Simulation summary

According to HSE06, trigonal NbVW (P-3m1) (+1.8% shear strain between [0001] and [1-100]) (remark: without LO-TO splitting) has a highest Γ-point phonon frequency of 279 1/cm. At the PET-OMat-S (machine-learned potential) level, tetragonal CdGa2Se4 (P-42m) (remark: without LO-TO splitting) shows a highest Γ-point phonon frequency of 255 1/cm. As measured, CdGa2Se4 (I-4) has a highest zone-centre phonon of 257 cm⁻¹ (single crystal, room-temperature Raman). At the r2SCAN level, orthorhombic Cd3Mg2S4Se (Imm2) (-0.75% biaxial strain in the (001) plane) (remark: without LO-TO splitting) shows a highest Γ-point phonon frequency of 377 1/cm. According to r2SCAN, tetragonal GeSi3TaW (P4mm) (remark: without LO-TO splitting) has a highest Γ-point phonon frequency of 388 1/cm. At the MACE-MPA-0 (machine-learned potential) level, HfTi3Zn2 (P-3m1) (remark: without LO-TO splitting) shows a highest Γ-point phonon frequency of 214 1/cm. At the PET-OMAD-S (machine-learned potential) level, cubic GaMgZn (F-43m) (remark: without LO-TO splitting) shows a highest Γ-point phonon frequency of 236 1/cm. At the r2SCAN level, orthorhombic AgCa (Cmcm) (on the lattice of YAg) (remark: without LO-TO splitting) shows a highest Γ-point phonon frequency of 202 1/cm. According to PBEsol, tetragonal LaSi2 (I4_1/amd) (on the lattice of YSi2) (remark: without LO-TO splitting) has a highest Γ-point phonon frequency of 469 1/cm.